Computed values

crystal, symmetry, case, method, remark, result, lab value
In3NP2, P3m1, "neutral N vacancy (site 2 of 2), 36-atom cell", r2SCANh, -, net spin magnetic moment per cell 1 μB; maximum site-projected spin moment 0.074 μB, -
CuBaSeF, P4/nmm, -, DD-RSH-CAM, -, calculated largest energy gap near the Fermi level 3.437 eV; calculated HOMO-LUMO energy gap ΔE_HL 3.437 eV, band gap = 3.0 eV (optical measurement)
IrCrVSi, F-43m, "In replacing Si, with 12.5% indium", DFT-r2SCAN, -, unit-cell edge length a 5.890 angstrom; ⟨d⟩ from the doped site to its 8 NNs 2.640 angstrom; volumetric strain based on volume per atom 2.283 %, -
Al2CuNiCo, P3m1, "Pt replacing Cu, 1 in every 6 substituted", SCAN+rVV10, doubtful: it includes the strain energy of another functional's geometry, energy of substitution -1.34 eV, -
ordered CaS0.8Se0.2, C2/m, "(0 1 0) facet, 8.0-Å-thick slab", DFT-r2SCAN, -, electron affinity (EA) 2.00 eV, -
ordered In0.8Ga0.2N, R3m, "neutral N vacancy (site 3 of 5), simulation box of 30 atoms", DFT (LDA), -, calculated largest energy gap near the Fermi level 0.364 eV; calculated HOMO-LUMO energy gap ΔE_HL 0.000 eV, "In0.8Ga0.2N (alloy, P63mc): band gap = 0.98 eV (film, 10 K, photoluminescence)"
Ga2MoNb2, P4/mbm, "(1 0 0) facet, 6.7-Å-thick slab", DFT-PBEsol, -, surface energy σ 2.64 J/m2, -
Mg2GeO4, Fd-3m, "Bi replacing Ge, 1 in every 8 substituted", DFT-PBEsol, -, net spin magnetic moment per cell 1 μB; maximum site-projected spin moment 0.169 μB, -